Simulation summary

Compound & Symmetry & System & lab value & Method & Remark & Result \\
\hline
Ag2I3 & R-3c, rhombohedral & under an applied pressure of 3 GPa & - & DFT-LDA & doubtful: it relaxed to a cell whose proportions differ from the given one's by over 8% & density of states within about 0.2 eV of the Fermi level 0.881 states/eV per atom \\
TaNb3N4 & Pm & +0.5% uniaxial strain along [010] & - & r2SCAN meta-GGA & - & density of states within about 0.2 eV of the Fermi level 0.268 states/eV per atom \\
ZrNbSi2 & Pmc21, orthorhombic & - & - & DFT (PBE) & - & density of states within about 0.4 eV of the Fermi level 0.470 states/eV per atom \\
La2YLuO6 & P3m1, trigonal & - & - & DFT (PBEsol) & - & mean electron mass 1.03 m_e \\
ordered In0.5Ga0.5P & Pmn21, orthorhombic & ε = +2% along [100], all other strain components zero & In0.5Ga0.5P (alloy, F-43m): electron mass 0.092 m_e (film, optically detected cyclotron resonance) & DFT (PBEsol) & - & mean electron mass 0.07 m_e \\
TiNbAlC & P-3m1 & P-3m1 order with 17% unlike pairs & - & DFT-LDA & - & density of states within about 0.4 eV of the Fermi level 0.371 states/eV per atom \\
Ga7P6As & Imm2, orthorhombic & uniaxial strain ε = +2% along [100] & - & MACE-MPA-0 (machine-learned potential) & - & volume 21.4 Å³/atom \\
Cr3ZnN & Pm-3m & - & - & PET-OMat-S (machine-learned potential) & - & elastic Debye temperature 505.6 K \\
zirconium nitride chloride & - & isolated sheet, +1.5% in-plane uniaxial strain perpendicular to the shortest lattice vector, other dimensions fixed & - & PBE0@PBE & - & ionization energy 7.79 eV \\
MnCo & P-6m2, hexagonal & uniaxial strain ε = +1.5% along [0001] & - & DFT-LDA & - & calculated band gap 0.00 eV \\
Mg2SbSe2 & P63/mmc, hexagonal & - & - & PET-OMAD-S (machine-learned potential) & doubtful: it includes the strain energy of another functional's geometry & energy of formation -0.43 eV/atom \\
Co3NiGeSi3 & Pm, monoclinic & - & - & r2SCAN meta-GGA & - & energy of formation -0.36 eV/atom \\
Sn2Si4C3Ge3 & Cm, monoclinic & +2.4% (010) biaxial strain, out-of-plane dimension fixed & - & DFT (PBEsol) & - & density of states within about 0.4 eV of the Fermi level 0.201 states/eV per atom; energy relative to the unstrained cell 15.37 meV/atom; mean in-plane stress, positive in tension 5.673 GPa \\
CoNb3S6 & P6322, hexagonal & (0001) plane strained biaxially by -3% & unstrained CoNb3S6 (P6322): band gap 0 eV (metallic, no gap) & DFT (PBEsol) & - & calculated band gap 0.00 eV \\
Ag2Se & Fm-3m & - & Ag2Se (α, orthorhombic, P212121): density 8.25 g/cm³ (pycnometric) & r2SCAN meta-GGA & - & density 7.500 g/cm³; mean distance to the nearest neighbour 2.767 Å; lattice constant a 6.391 Å; mean distance from the Ag site to its 4 nearest neighbours 2.767 Å \\
CaMg2As2 & P-3m1, trigonal & (0001) plane strained biaxially by -0.8% & - & PBE+D4 & doubtful: the cell isn't fully relaxed; without LO-TO splitting & top optical phonon 277 cm-1 \\